We ran r2SCAN meta-GGA on a neutral Ag vacancy in AgCd (Pm-3m) (32-atom cell) and found that its average outward displacement of the defect's nearest neighbors is -0.112 Å and its displacement d_max of the most displaced host atom is 0.112 Å.
In the lab, Si3N4 (P63/m) shows a formation enthalpy of -828 kJ/mol (powder, 298.15 K, fluorine combustion calorimetry). We ran GGA-PBEsol on β-silicon nitride (remark: doubtful: it includes the strain energy of another functional's geometry) and found that its enthalpy of formation is -1.26 eV atom⁻¹.
When the (10-10) surface of Ni6AuCu2Sn3 (P-3m1) (10.9 Å film) is calculated with MACE-MPA-0 (machine-learned potential), the surface energy σ is 1.26 J/m².
We ran AM05 on the Te(Se)^{0} defect in rhombohedral Cd2SeTe (R3m, rhombohedral) (28-atom supercell) and found that its calculated largest energy gap near the Fermi level is 0.295 eV and its calculated energy gap between occupied and unoccupied states is 0.295 eV.
We ran PBE+D3(BJ) on rhombohedral InGaSbBi (R3m, rhombohedral) (remark: doubtful: it includes the strain energy of another functional's geometry) and found that its enthalpy of formation is 0.02 eV atom⁻¹.
We ran GGA-PBEsol on the Ge(Mo)^{0} defect in tetragonal WMoGeSi3 (P4mm, tetragonal) (24-atom supercell) and found that its N(E) within ~0.4 eV of EF is 0.302 states/eV per atom.
When the (010) surface plane of orthorhombic gallium aluminum nitride GaAl2N3 (Imm2, orthorhombic) (film thickness 9.4 Å) is calculated with GGA-PBEsol, the valence band maximum below the vacuum level is 5.70 eV.
We ran DFT-LDA on the H(i)^{0} defect in cubic lithium antimonide (32-atom supercell) (remark: doubtful) and found that its M_tot per cell is 0.002 μ_B and its maximum local spin moment is 0.001 μ_B.
When the F(O) defect in trigonal titanium dioxide (P3121, trigonal) (on 1 of 18 sublattice sites) is calculated with r2SCAN meta-GGA, the M_tot per cell is 0.926 μ_B and the maximum local spin moment is 0.202 μ_B.
We ran r2SCAN meta-GGA on the V(Sn)^{0} defect (site 1 of 2) in hexagonal tin carbide (P63mc, hexagonal) (supercell of 32 atoms, under carbon-rich conditions) and found that its defect formation energy is 7.40 eV.
We ran PET-OMat-S (machine-learned potential) on the (11-20) surface plane of hexagonal Ca2SbBr (P-6m2, hexagonal) (film thickness 7.9 Å) and found that its surface energy σ is 0.27 J/m².
We ran GGA-PBEsol on the (100) surface of PtPdSi2 (Pmn21) (5.3 Å film) and found that its N(E) within ~0.2 eV of EF is 0.416 states/eV per atom.
We ran r2SCAN+rVV10 on the (001) surface plane of layered perovskite Sr2VO4 (film thickness 18.9 Å) and found that its net magnetization is 0.14 μB/atom.
In the lab, HgSe (F-43m) shows an ionisation energy of 5.8 eV (photoelectric threshold). We ran GGA-PBE on the (11-20) surface of wurtzite HgSe (P63mc) (4.4 Å film) and found that its valence band maximum below the vacuum level is 5.52 eV.
We ran r2SCAN meta-GGA on the (100) surface plane of tetragonal Si5C (I-4m2, tetragonal) (hydrogen-terminated film, 3.6 Å thick) and found that its valence band maximum below the vacuum level is 4.49 eV.
We ran GGA-PBEsol on the (001) surface of FeB-type TiSi (Pnma) (5.0 Å film) and found that its work function is 4.36 eV.
When the Mo(Zr)^{0} defect in hexagonal zirconium molybdenum nitride ZrMoN2 (P-6m2, hexagonal) (36-atom supercell) is calculated with GGA-PBE, the N(E) within ~0.4 eV of EF is 0.342 states/eV per atom.
When hexagonal La2Ru6Si3Ge (P-6m2, hexagonal) is calculated with GGA-PBEsol (remark: doubtful: the cell and its end members may not have kept one structure), the formation energy referenced to the P6/mmm phases of LaRu3Ge2 and LaRu3Si2 is 1.432 meV/atom.
When the V(Te)^{0} defect (next to 1 Cd and 3 Zn) in rhombohedral zinc cadmium telluride ZnCdTe2 (R3m, rhombohedral) (vs. pure elements, 28 atoms/cell) is calculated with GGA-PBE, the defect formation energy is 2.49 eV.
When the Sn(Pb) defect (site 2 of 2) in rhombohedral nickel lead sulfide Ni3Pb2S2 (R-3m, rhombohedral) (-1.5% biaxial strain in the (0001) plane, 1/8 doping) is calculated with rSCAN (remark: doubtful: the moment doesn't fit the electron count, so bands are partly filled on this k-mesh), the M_tot per cell is 1.015 μ_B and the maximum local spin moment is 0.082 μ_B.
When the (110) surface of L10 MnGa (P4/mmm) (11.5 Å film) is calculated with GGA-PBE, the net magnetization is 1.38 μB/atom.
We ran HSE06 hybrid DFT on the P(S) defect in trigonal Cd2SSe (P3m1, trigonal) (on 1 of 9 sublattice sites) (remark: doubtful: the step to a band edge, which was taken from another method's bands, may not hold here) and found that its calculated energy gap between occupied and unoccupied states is 0.118 eV.
When Al6VGaO12 (R3) is calculated with AM05 (remark: doubtful: it includes the strain energy of another functional's geometry), the enthalpy of formation is -2.71 eV atom⁻¹.
When monoclinic manganese niobium silicide MnNbSi2 (P21, monoclinic) is calculated with GGA-PBEsol, the cell parameter a is 4.751 Å, the cell length b is 4.806 Å, the c-axis lattice parameter is 4.772 Å, the volumetric mass density is 6.223 g/cm³, the mean nearest-neighbour (NN) spacing is 2.383 Å and the lattice angle β of the conventional cell is 91.89 °.